{"compound": "Li2Ga", "space_group": "Cmcm", "system": "(010) surface, 4.7 Å film", "method": "PBEsol", "surface energy σ [J/m^2]": 1.14}
{"compound": "NaNO2", "space_group": "Imm2", "method": "BLYP", "computed direct band gap [eV]": 2.587, "experiment": "optical gap 3.14 eV (293 K)"}
{"compound": "Ge1 Si1 W1", "system": "(110) surface slab, ~9 Å thick, outermost Ge replaced by Pt", "method": "PBEsol", "vacuum work function [eV]": 5.07}
{"compound": "LiCuSn2 intermetallic", "space_group": "P-3m1", "system": "(11-20) face, slab thickness = 6.4 Å", "method": "MACE-MPA-0 (machine-learned potential)", "surface energy σ [J/m^2]": 0.57}
{"compound": "LaPd2Zn intermetallic", "space_group": "P6_3/mmc", "system": "(10-10) face, slab thickness = 11.4 Å", "method": "PBEsol", "electronic DOS in a window of about ±0.2 eV centered on the Fermi energy [states/eV per atom]": 0.493}
{"compound": "NaLiNb2O6", "space_group": "R3", "method": "PBEsol", "computed band gap [eV]": 4.03}
{"compound": "TiTaNbC3 (titanium tantalum niobium carbide)", "space_group": "I4mm", "system": "(110) face, slab thickness = 8.9 Å", "method": "PBE", "vacuum work function [eV]": 3.71}
{"compound": "HfNbN2 (hafnium niobium nitride)", "space_group": "P-6m2", "system": "(11-20) face, slab thickness = 6.1 Å", "method": "PBE", "surface energy σ [J/m^2]": 2.29}
{"compound": "Hg5Se2Te3", "space_group": "R3m", "method": "Stillinger-Weber (force field)", "Voigt–Reuss–Hill shear modulus [GPa]": 15.75, "Young's modulus (Voigt–Reuss–Hill average) [GPa]": 42.36, "c11 [GPa]": 68.75, "c12 [GPa]": 35.46, "c13 [GPa]": 32.74, "c33 [GPa]": 71.15}
{"compound": "GeBiSbTe4", "space_group": "R3m", "method": "LDA", "remark": "without LO-TO splitting", "highest phonon wavenumber at q = 0 (without LO–TO splitting) [cm-1]": 168}
{"compound": "ordered Sn0.1Ge0.1Si0.8C", "space_group": "C222", "method": "PBE", "alloy formation enthalpy from the I-4m2 parent compounds SnSi4C5 and GeSi4C5 [meV per atom]": 4.243}
{"compound": "Hf2Ti3CN4", "space_group": "R-3m", "system": "V substituting for Ti (site 2 of 2), 1 in 12", "method": "r2SCAN", "electronic DOS in a window of about ±0.4 eV centered on the Fermi energy [states/eV per atom]": 0.365}
{"compound": "Al4As3Sb", "space_group": "Cm", "system": "(010) surface, 8.3 Å film", "method": "PBE", "mean nearest-neighbour (NN) spacing [Å]": 2.487, "slab thickness between the outermost nuclei [Å]": 7.186, "minimum atomic pair distance r_min [Å]": 2.448}
{"compound": "stannite Cu2CdSnS4", "space_group": "I-42m", "system": "P substituting for S, 1 in 16", "method": "r²SCAN+SOC", "remark": "doubtful: it includes the strain energy of another functional's geometry", "substitution energy E_sub [eV]": 1.27}
{"compound": "ordered BiSbSe1.5S1.5", "space_group": "Pm", "method": "r²SCAN+D3(BJ)", "directionally averaged hole effective mass (harmonic mean) [m0]": 0.257}
{"compound": "monoclinic InGaO3(100)", "space_group": "C2/m", "system": "slab thickness = 6.4 Å", "method": "PBE+D3(BJ)", "VBM depth below vacuum [eV]": 6.84}
{"compound": "InGaBiI (indium gallium bismuth iodide)", "space_group": "P6_3mc", "system": "(10-10) face, slab thickness = 13.2 Å", "method": "MACE-MPA-0 (machine-learned potential)", "surface energy σ [J/m^2]": 0.06}
{"compound": "ordered SrNiSi0.5Ge0.5", "space_group": "Pmm2", "method": "PBEsol", "electronic DOS in a window of about ±0.4 eV centered on the Fermi energy [states/eV per atom]": 0.814}
{"compound": "Sn3GeS8", "space_group": "I-42m", "method": "r²SCAN+D3(BJ)-ATM", "V/N [Å³ per atom]": 25.2}
{"compound": "Ge2 Te5 Y2", "space_group": "P-3m1", "system": "Al at the Ge position (Al_Ge), substituted fraction x = 1/8", "method": "rVV10", "remark": "doubtful: the moment doesn't fit the electron count, so bands are partly filled on this k-mesh", "net spin magnetic moment per cell [μB]": 0.555, "largest atomic spin magnetic moment [μB]": 0.111}
{"compound": "ordered Cs0.25K0.75(110)", "space_group": "P4/mmm", "system": "slab thickness = 11.3 Å", "method": "LDA", "surface energy σ [J/m^2]": 0.20}
{"compound": "Al1 As1 Au1 Br1(010)", "space_group": "Cc", "system": "slab thickness = 22.8 Å", "method": "PBE", "remark": "doubtful: it includes the strain energy of another functional's geometry", "surface energy σ [J/m^2]": 0.25}
{"compound": "ordered Si1.5Ge0.5C(100)", "space_group": "Imm2", "system": "slab thickness = 6.2 Å", "method": "PBEsol", "mean nearest-neighbour (NN) spacing [Å]": 1.932, "slab thickness between the outermost nuclei [Å]": 5.955, "minimum atomic pair distance r_min [Å]": 1.809}
{"compound": "SrCu2Ga intermetallic", "space_group": "R-3m", "method": "PET-MAD-S 1.6 (machine-learned potential)", "V/N [Å³ per atom]": 20.7, "experiment": "volume 20.96 Å³/atom (diffraction)"}
{"compound": "PdNiSi2 (palladium nickel silicide)", "space_group": "Pmn2_1", "system": "(100) face, slab thickness = 6.8 Å", "method": "PET-OMat-S (machine-learned potential)", "surface energy σ [J/m^2]": 1.36}
{"compound": "Co2NiSi6 (cobalt nickel silicide)", "space_group": "P-3m1", "system": "Ge at the Si position (Ge_Si) (next to 4 Co), substituted fraction x = 1/24", "method": "PBEsol", "electronic DOS in a window of about ±0.4 eV centered on the Fermi energy [states/eV per atom]": 0.258}
{"compound": "ordered Si0.5Ge0.25Sn0.25", "space_group": "Pmm2", "system": "neutral vacant Ge site (Va_Ge), 32-atom supercell, referenced to the pure elements", "method": "LDA", "energy of formation [eV]": 2.35}
{"compound": "C1 Ge2 Si1", "space_group": "P3m1", "system": "neutral vacant Ge site (Va_Ge) (next to 3 Ge and 1 Si), 32-site supercell", "method": "PBEsol", "electronic DOS in a window of about ±0.4 eV centered on the Fermi energy [states/eV per atom]": 0.158}
{"compound": "bcc Fe", "space_group": "Im-3m", "system": "(001) surface, 5.6 Å film", "method": "PBEsol", "net magnetization [Bohr magnetons per atom]": 2.66}
{"compound": "ScAl2P3 (scandium aluminum phosphide)", "space_group": "P-6m2", "system": "C at the P position (C_P) (next to 6 Al), substituted fraction x = 1/12", "method": "SevenNet-l3i5 (machine-learned potential)", "substitution energy E_sub [eV]": 2.58}
{"compound": "GeSiO4", "space_group": "P21/c", "system": "(010) surface, 8.7 Å film", "method": "HSE06@PBE", "VBM depth below vacuum [eV]": 9.80}
{"compound": "Zn3CdTe4", "space_group": "Pm-3m", "method": "PBEsol", "remark": "doubtful: the cell and its end members may not have kept one structure", "alloy formation enthalpy from the Fm-3m parent compounds CdTe and ZnTe [meV per atom]": 25.18}